LDA predicts that rhombohedral AlBiO3 has a mean atomic volume of 10.8 Å³ per atom.

PET-MAD-S 1.6 (machine-learned potential) predicts that Ag3AsSe3 in R3c ((0001) biaxial strain, ε = -3%) has a mean atomic volume of 23.9 Å³ per atom. Measurements on unstrained Ag3AsSe3 (R3c) find a volume of 23.06 Å³/atom (diffraction).

PET-OMat-S (machine-learned potential) predicts that AlGaIn2P4 in P-4m2 ((001) biaxial strain, ε = +1%) has an E_strain of 1.496 meV atom⁻¹ and a mean biaxial stress (tension positive) of 1.009 GPa.

PBE0@PBE gives AlGa2As3 in C222_1 a calculated energy gap of 1.99 eV.

PBEsol predicts that NiRuSi2 in P2_1 ((001) biaxial strain, ε = -2.4%) has a calculated energy gap of 0.00 eV.

WC predicts that Y2InGaO6 in P-6m2 (-2% uniaxial strain along [1-100]) has a directional harmonic mean hole mass ⟨1/mh*⟩⁻¹ of 1.171 m₀.

PBEsol gives LiAuSn2 in P-3m1 (-1.5% uniaxial strain along [0001], other dimensions held) a DOS within ~0.2 eV of EF of 0.350 states/eV per atom, an average vF of 9.967 10⁵ m/s and a uniaxial stress σ (positive in tension) of -1.045 GPa.

MACE-MPA-0 (machine-learned potential) gives AlGa2ScSe6 in R3 (remark: without LO-TO splitting) a highest Γ-point phonon frequency of 251 cm⁻¹.

PBEsol gives ZrSi3C2Ge2 in R3m an a-axis length of 3.067 Å, a unit cell dimension c of 43.74 Å, a ρ of 4.819 g/cm^3, a ⟨dNN⟩ of 2.144 Å, a shortest Si nearest-neighbour distance of 1.852 Å and a maximum distance from Si to its first-shell neighbors of 2.671 Å.

PBEsol+D3(BJ) gives InBNAs in P-6m2 a me* of 0.18 m₀.

PBEsol predicts that MnNbP2 in P-3m1 has a DOS within ~0.2 eV of EF of 0.553 states/eV per atom, an average vF of 3.303 10⁵ m/s, a spin polarisation in the vicinity of the Fermi level of -5.03 % and a maximum local spin moment of 1.816 Bohr magnetons.

PBE gives ordered AlP0.5As0.5 in R3m ((0001) biaxial strain, ε = -1%) a relative change in the (0001) interplanar spacing of 0.495 %.